[r2SCAN] Ti3AuAl2 (#123), (110) surface, 6.0 Å film: work function = 4.16 eV
[r2SCAN] ZrO2 (#60): bulk modulus = 143 GPa [measured: ZrO2 (phase not stated): bulk modulus = 212 GPa]
[WC] AuAg (P-6m2), (11-20) surface, 7.1 Å film: calculated band gap = 0.00 eV
[PBEsol] AuCd-type MoPt: lattice constant a = 4.455 Å, lattice constant b = 2.718 Å, lattice constant c = 4.913 Å, density = 16.25 g/cm³, mean distance to the nearest neighbour = 2.718 Å, shortest distance between two atoms = 2.718 Å [measured: a = 4.475, b = 2.729, c = 4.914 Å (on the paper's own axes); MoPt (phase not stated): density = 15.7 g/cm³ (approximate)]
[PET-MAD-S 1.6 (machine-learned potential)] TiIrGe (#189): elastic constant C44 = 59.26 GPa, Poisson's ratio (Hill average) = 0.316, longitudinal speed of sound in a polycrystal = 4.939 km/s, transverse speed of sound in a polycrystal = 2.563 km/s, elastic Debye temperature = 344.7 K [measured: TiIrGe (Pnma): Debye temperature = 399 K (polycrystal, calorimetric, T^3 term of low-temperature specific heat)]
[PBEsol] TiNbCo4Ag2 (P-4m2), neutral Ti vacancy, 32-atom cell, from the pure elements: formation energy = 3.03 eV
[LDA] MgSc2Co (P4/mmm) (remark: doubtful): mean Fermi velocity = 2.994 10⁵ m/s
[LDA] YCuS2 (#19), (001) surface, 18.5 Å film (remark: doubtful: it includes the strain energy of another functional's geometry): surface energy = 0.85 J/m2
[r2SCAN] Si5C (#10): lattice constant a = 6.271 Å, lattice constant b = 3.572 Å, lattice constant c = 8.841 Å
[HISS] Y6Bi5Te (#12), (010) surface, 19.8 Å film (remark: doubtful: it includes the strain energy of another functional's geometry): surface energy = 1.12 J/m2
[HSE06] Y3PdZn2 (#123), (110) surface, 9.9 Å film: calculated band gap = 0.00 eV
[PBEsol] La3FeAl3Si2 (#157), Si-site As, 1 in 6: density of states within about 0.4 eV of the Fermi level = 0.576 states/eV per atom
[r2SCAN] YFeRuAsP (#5): density = 7.463 g/cm³, mean distance to the nearest neighbour = 2.442 Å, mean distance from Ru to its 4 nearest neighbours = 2.318 Å, mean distance from Fe to its 4 nearest neighbours = 2.319 Å
[OFR2] Hf2Si (#140), Hf-site Pb, 1 in 16 (remark: doubtful: it includes the strain energy of another functional's geometry): substitution energy = 2.39 eV
[r2SCAN] chalcopyrite CdSnAs2 (#122), As-site P, 1 in 20: lattice constant a = 6.142 Å, lattice constant c = 11.98 Å, mean distance from the doped site to its 4 nearest neighbours = 2.566 Å, change in volume per atom = -0.540 %
[r2SCAN] InGaAl3P5 (#8), neutral missing P atom (site 4 of 5), 30-atom cell: net spin moment of the cell = 1.001 μB, largest spin moment on one atom = 0.100 μB
[HSE06] GaAlBAs3 (Imm2), (100) surface, 9.4 Å film: ionization potential = 5.07 eV
[PBEsol] Ag3PSe4 (#121), Ag-site Zn (site 1 of 2), 1 in 12: calculated gap between filled and empty levels = 0.000 eV
[rev-vdW-DF2] La2PdAl2 (#12), (001) surface, 9.2 Å film (remark: doubtful: it includes the strain energy of another functional's geometry): surface energy = 1.10 J/m2
[HSE06] CoNiAs (P-62m), neutral Co vacancy, 27-atom cell, from the pure elements (remark: doubtful: it includes the strain energy of another functional's geometry): formation energy = -0.77 eV
[HISS+SOC] Cu2HfSe3 (#11), freestanding sheet, 2 layers: electron affinity = 4.21 eV
[HSE06] Ti4InN2S (#187), In-site Cd, 1 in 4: substitution energy = 0.21 eV
[SOGGA] KMg2Cd2As3 (#166), (11-20) surface, 11.0 Å film: calculated smallest direct gap = 0.631 eV
[PBEsol] HfZr2N (R-3m): density of states within about 0.2 eV of the Fermi level = 1.046 states/eV per atom, mean Fermi velocity = 2.874 10⁵ m/s, shear modulus (Hill average) = 60.67 GPa, Young's modulus (Hill average) = 159.1 GPa, elastic constant C11 = 284.8 GPa, elastic constant C12 = 78.16 GPa